[PET-OMat-S (machine-learned potential)] Fe5Al4Si (space group P4/mmm), +3% biaxial strain in the (110) plane, other dimensions held: energy relative to the unstrained cell = 25.03 meV/atom, mean in-plane stress, positive in tension = 10.60 GPa
[PET-MAD-S 1.6 (machine-learned potential)] Pb₃GeTe₈ (space group P422, No. 89): volume = 32 Å³ per atom
[PBEsol+D3] LuFCl₂ (space group C2/c, No. 15), at 8 GPa: calculated smallest direct gap = 4.784 eV
[WC] Ca3Cu2Zn2P4 (space group P-3m1), -4.5% uniaxial strain along [0001]: volume = 18 Å³ per atom; vs observed: unstrained Ca3Cu2Zn2P4 (P-3m1): volume = 18.71 Å³/atom (diffraction)
[DFT-PBEsol] BaNaTeF (space group P4/nmm, No. 129): shear modulus (Hill average) = 18.15 GPa, Young's modulus (Hill average) = 46.48 GPa, elastic constant C11 = 64.91 GPa, elastic constant C12 = 18.60 GPa, elastic constant C13 = 27.42 GPa
[optB88-vdW] SnAlTi₆ (space group P4/mmm, No. 123): density of states within about 0.2 eV of the Fermi level = 1.146 states/eV per atom
[r²SCAN50] Li2CdSiSe4 (space group I-4), -2.4% uniaxial strain along [100], other dimensions held: calculated smallest direct gap = 5.952 eV
[DFT (LDA)] ordered FeCo₂Al₀.₅Ga₀.₅C (space group I4/mmm, No. 139): density of states within about 0.4 eV of the Fermi level = 1.026 states/eV per atom, spin polarisation near the Fermi level = -15.61 %, largest spin moment on one atom = 0.319 μB
[DFT-HSE06] YLaTe₂F₂ (space group P2/m, No. 10): formation energy = -2.8 eV per atom
[mBEEF] NiAs-type SnPt (space group P6₃/mmc, No. 194), +1.6% biaxial strain in the (11-20) plane: volume = 20 Å³ per atom; vs observed: unstrained SnPt (P63/mmc): volume = 19.91 Å³/atom (diffraction)
[MACE-MPA-0 (machine-learned potential)] TaTi₄C₄ (space group I4/m, No. 87) (remark: without LO-TO splitting): highest zone-center phonon = 668 cm⁻¹
[DFT-HSE06] Mg5HgO6 (space group Amm2): calculated band gap = 1.4 eV